Simulation summary

With DFT (PBEsol), we obtain for Au [Im-3m] an average volume per atom of 17.0 Å³ per atom. When Au (Fm-3m) is measured, the volume is 16.96 Å³/atom (diffraction).
With PBE0@PBE, we obtain for a (001) slab of magnesium zinc oxide Mg2ZnO3 [I4/mmm] (6.3 Å film) a theoretical band gap E_g of 4.68 eV.
With PBE+D3(BJ), we obtain for a gallium atom occupying a silicon lattice site (site 3 of 5) in SnSi5C4Ge2 [P3m1] (20% Ga) a density of states N(E) averaged over approximately E_F ± 0.4 eV of 0.112 states/eV per atom.
Calculations on a (11-20) slab of Ga2AlP2As [P3m1] (3.9 Å film) with DFT (PBE) yield an ionisation energy of 5.62 eV.
Calculations on a sheet of Mg2Sb2Se3S3 with DFT (PBE) (remark: doubtful) yield an electron affinity χ of 4.84 eV.
With DFT (PBE), we obtain for the (010) surface of HfTiS4 [Pc] (17.9 Å film) an electron affinity χ of 5.43 eV.
Calculations on an indium atom occupying a germanium lattice site (site 2 of 6) in Ge3Si [P3m1] (1 in 24) with rSCAN (remark: doubtful: it includes the strain energy of another functional's geometry) yield a substitution energy E_sub of 0.89 eV.
Calculations on paralaurionite (HPbOCl) with PBE0@PBE yield a theoretical band gap E_g of 4.46 eV.
With DFT (PBEsol), we obtain for In5GaAl2P6Sb2 [Fmm2] an average volume per atom of 25.3 Å³ per atom.
Calculations on the (11-20) surface of YAlO3 [R-3c] (10.6 Å film) with DFT (PBE) yield an electron affinity χ of 2.46 eV.
Calculations on a (100) slab of lanthanum copper silicide LaCu2Si2 [I4/mmm] (8.2 Å film) with rSCAN (remark: doubtful: it includes the strain energy of another functional's geometry) yield a surface energy γ of 1.52 J/m^2.
Calculations on the (100) surface of TiPdSi2 [Pmn21] (7.8 Å film) with DFT (PBEsol) yield a density of states N(E) averaged over approximately E_F ± 0.2 eV of 0.546 states/eV per atom.